We ran r²SCAN+U on V2GaO6 in P4_2nm and found that its electron mass (in the ab plane) is 5.2 m_e and its electron mass (along c) is 7.8 m_e. We ran r²SCAN+rVV10 on PbRb2GeBr6 in P2_1/c and found that its formation energy is -1.30 eV/atom. When RbK2UCl6 in R3 is calculated with r²SCAN+U, the site moments (U) is 2.73 μB. We ran r²SCAN on LuSrIO6 in P-31c and found that its mean Bader basin volume (Sr) is 18.0 Å³, its mean Bader basin volume (Lu) is 12.4 Å³, its mean Bader basin volume (I) is 8.4 Å³ and its mean Bader basin volume (O) is 16.1 Å³. We ran r²SCAN on LaTeF in P-6m2 and found that its field gradient Vzz (F) is -5.31 ×10²¹ V/m² and its field gradient's asymmetry (F) is 0.00. We ran r²SCAN+rVV10 on RuY4Se2 in Cmcm and found that its plasma frequency is 1.74 eV, its rms Fermi velocity is 2.22 ×10⁵ m/s, its resistivity times mean free path is 40.6 ×10⁻¹⁶ Ω m², its lowest plasma frequency is 1.24 eV, its highest plasma frequency is 2.39 eV and its resistivity times mean free path along best axis is 22.8 ×10⁻¹⁶ Ω m². When ZnNb3Ta6 in P2_1/m is calculated with r²SCAN, the states at the Fermi level is 0.98 per eV per atom. When HoNa3Cl6 in P2_1/c is calculated with r²SCAN+rVV10, the hole mass (at 5° from the normal to the ab plane) is 1.8 m_e, the hole mass (at 5° from a) is 7.8 m_e and the hole mass (along b) is 10 m_e. When PtNiGeO6 in P-31c is calculated with r²SCAN+U, the states at the Fermi level is 0.27 per eV per atom. When AgRb2CsF5 in Immm is calculated with r²SCAN, the formation energy is -2.40 eV/atom. We ran r²SCAN on Sn6Mg5 in Immm and found that its states at Fermi level with spin-orbit coupling is 0.39 per eV per atom. We ran r²SCAN on BeZr in Cmcm and found that its width of hyperbolic range is 0.00 eV and its mean interband ε2 from 800 to 2500 nm is 38. We ran r²SCAN on MgAgGa3 in P21/m and found that its interband ε2 (3 eV) is 14 and its interband ε2 (5 eV) is 2.8. We ran r²SCAN on Zn3Y2Si in Pmm2 and found that its resistivity times mean free path along worst axis is 22.4 ×10⁻¹⁶ Ω m². When Al2GaZnSr in I4mm is calculated with r²SCAN, the plasma frequency is 4.84 eV, the rms Fermi velocity is 9.07 ×10⁵ m/s, the resistivity times mean free path is 20.0 ×10⁻¹⁶ Ω m², the lowest plasma frequency is 2.54 eV, the highest plasma frequency is 5.65 eV and the resistivity times mean free path along best axis is 14.9 ×10⁻¹⁶ Ω m². When CoIr5 in P-62m is calculated with r²SCAN, the sizes of spin moments (with spin-orbit coupling, Co) is 2.03 μB. When Y4Ir2Ga in R-3m is calculated with r²SCAN (remark: metallic, and in good metals electrons carry most of the heat), the bulk over shear modulus is 3.09, the longitudinal sound speed is 4.05 km/s, the transverse sound speed is 1.92 km/s, the mean sound speed is 2.17 km/s, the Debye temperature is 226 K and the minimum lattice thermal conductivity is 0.54 W/(m K). We ran r²SCAN on AlGa4Zn3Ba2 in P-4m2 (remark: metallic, and in good metals electrons carry most of the heat) and found that its bulk over shear modulus is 1.48, its longitudinal sound speed is 4.19 km/s, its transverse sound speed is 2.50 km/s, its mean sound speed is 2.76 km/s, its Debye temperature is 294 K and its minimum lattice thermal conductivity is 0.65 W/(m K). When Zn3TiMg2 in P4/mmm is calculated with r²SCAN, the interband ε2 (0.5 eV) is 74, the interband ε2 (0.75 eV) is 53, the interband ε2 (1 eV) is 43, the interband ε2 (1.25 eV) is 43, the interband ε2 (1.5 eV) is 34 and the interband ε2 (2 eV) is 25. When Al2Cu3PdHf2 in P3m1 is calculated with r²SCAN, the unscreened plasma energy of free electrons is 3.39 eV, the least unscreened plasma energy over polarisations is 2.12 eV, the lowest plasmon is 14.54 eV, the sunlight absorbed by an opaque piece is 49 %, the daylight through a 10 nm film is 26 % and the width of hyperbolic range is 0.05 eV. When Ag (P63/mmc) is measured, the volume is 17.81 Å³/atom (diffraction). We ran r²SCAN on 2H-elemental silver and found that its volume is 17.3 Å³/atom. When IrF4 (iridium tetrafluoride) in P2_12_12_1 is calculated with r²SCAN, the magnetic moment is 0.20 μB/atom. We ran r²SCAN on InPd3Sr3 in Cmcm and found that its plasma frequency is 2.77 eV, its rms Fermi velocity is 3.89 ×10⁵ m/s, its resistivity times mean free path is 27.6 ×10⁻¹⁶ Ω m², its lowest plasma frequency is 1.90 eV, its highest plasma frequency is 3.55 eV and its resistivity times mean free path along best axis is 19.6 ×10⁻¹⁶ Ω m². When C2H12N2O7P2 in P-1 is calculated with r²SCAN+rVV10 shifted to the HSE06 gap, the refractive index at long wavelengths is 1.54, the electronic permittivity is 2.37, the refractive index at 589 nm is 1.55, the birefringence at long wavelengths is 0.033, the birefringence at 589 nm is 0.034 and the Abbe number is 86. When PdFeZr4 in P4/mcc is calculated with r²SCAN, the log moment slope with log volume is 3.04 and the hydrostatic bulk modulus is 109 GPa. When PdLaAs2 in Cmcm is calculated with r²SCAN, the states at the Fermi level per eV per atom of its element (La 5d) is 0.27, the states at the Fermi level per eV per atom of its element (La 4f) is 0.13, the states at the Fermi level per eV per atom of its element (Pd 4d) is 0.34, the states at the Fermi level per eV per atom of its element (As 4s) is 0.044 and the states at the Fermi level per eV per atom of its element (As 4p) is 0.35. When gamma-tin(II) fluoride in P4_12_12 is calculated with r²SCAN, the electron effective mass is 0.71 m_e. When In2Ba6NF in Fm-3m is calculated with r²SCAN+rVV10, the permittivity at 633 nm (ε1) is 1.7 and the permittivity at 633 nm (ε2) is 9.5. When Ru5V2ZrB2 in P4/mbm is calculated with r²SCAN, the states at the Fermi level is 0.25 per eV per atom. We ran r²SCAN+rVV10 shifted to the HSE06 gap on Rb2GeSe3 in C2/m and found that its calculated onset above band gap is 0.37 eV, its onset of direct absorption at 10 per μm is 3.45 eV, its direct absorption at 589 nm is 0.00 per μm and its efficiency of an ideal solar cell 0.5 μm thick by direct absorption is 5.8 %. When SnRuZr in P4/nmm is calculated with r²SCAN, the quadrupole coupling size (Ru) is 53.0 MHz, the highest NQR line (Ru) is 15.9 MHz, the field gradient Vzz (Sn) is -4.48 ×10²¹ V/m² and the field gradient's asymmetry (Sn) is 0.00. We ran r²SCAN on Rh2GeSb in P2_1/m and found that its volume is 17.0 Å³/atom.